DFT results

corundum (Al<sub>2</sub>O<sub>3</sub>) by DFT-HSE06 => calculated smallest direct band-gap energy E<sub>g</sub>,dir 8.16 eV, density 4.00 g/cm3, energy relative to competing phases -342 meV/atom; vs experiment: optical gap = 8.8 eV (corundum (alpha), 300 K, optical spectroscopy), density = 3.99 g/cm³ (corundum, ruby)